Simulation summary

| Formula | Symmetry | Method | Formation energy from the elements [eV atom⁻¹] | experiment |
|---|---|---|---|---|
| Nd3OsO7 | Cmcm | r²SCAN | -2.93 | - |
| Ba2GeO4 | P21/c | r²SCAN | -2.72 | - |
| NaWO3 | Pm-3m | r²SCAN | -2.29 | - |
| NaAlF4 | Cmcm | r²SCAN | -3.61 | - |
| Li3BP2O8 | P-1 | r²SCAN | -2.53 | - |
| KNaS2O7 | P-1 | r²SCAN | -1.78 | - |
| Cr3(P2O7)2 | P-1 | r2SCAN+U | -2.43 | - |
| AgMnF4 | P21/c | r2SCAN+U | -2.28 | - |
| BaHfSi3O9 | P-6c2 | r²SCAN | -3.31 | - |
| Nd2O2S | P-3m1 | r²SCAN | -3.38 | formation enthalpy -3.594 eV/atom (powder, average of compiled experimental values) |
| CuNi2O4 | Fd-3m | r²SCAN | -1.00 | - |
| C5H8O5 | C2 | r2SCAN+rVV10 | -0.66 | - |
| KCuO2 | Cmcm | r²SCAN | -1.16 | - |
| CsNaTe | P4/nmm | r2SCAN+rVV10 | -1.24 | - |
| LiSrP | P63/mmc | r²SCAN | -1.16 | - |
| Cs2Hg3Ge2S8 | P-1 | r2SCAN+rVV10 | -0.67 | - |
| NbRhP | Pnma | r²SCAN | -0.97 | - |
| Sr6Te5Se | C2/m | r2SCAN+rVV10 | -2.09 | - |
| Ca3Ni2Ga2 | Pbcm | r²SCAN | -0.41 | - |
| Cr3Si-type Mo3Si | - | r²SCAN | -0.33 | formation enthalpy -116.5 kJ/mol (cubic) |
| KCuTe | P63/mmc | r2SCAN+rVV10 | -0.69 | - |
| AgSc(SeO4)2 | C2/m | r²SCAN | -1.32 | - |
| Ba2LuBiO6 | R-3 | r²SCAN | -2.68 | - |
| LiH2PO3 | Pna21 | r²SCAN | -1.77 | - |